1. Al3PSe3 in Cm: r²SCAN total magnetic moment per atom 0.00 Bohr magnetons per atom
2. potassium carbide (K2C2) in Pnma: r²SCAN theoretical band-gap energy 4.21 eV
3. potassium metaantimonate (KSbO3) in Fd-3m: GW (G0W0 from HSE06) theoretical band-gap energy 4.49 eV
4. CeGdSc2O6 in P21/m: r²SCAN+U D_calc 6.25 g cm⁻³, energy relative to the most stable decomposition products 6 meV atom⁻¹
5. aluminum oxychloride (AlOCl) in Pmmn: GGA-PBE cell volume per atom 17.2 Å3/atom [measured: volume = 16.71 Å³/atom (diffraction)]
6. Tl2WCl6 in P4/mnc: r²SCAN+U+rVV10 max. AM spin splitting 0.01 eV, altermagnetic (AM) stabilisation energy ΔE = min(E_non-AM) − min(EAM) 1.8 meV per magnetic atom
7. orthorhombic perovskite CsEuBr3 in Pnma: r²SCAN largest site-resolved magnetic moment 6.90 Bohr magnetons, net magnetization 0.40 T, energy by which FM order is favored over the best competing order 0.0 meV per magnetic atom
8. Ca2Pt9Be4B2 in P6/mmm: GGA-PBE cell volume per atom 15.5 Å3/atom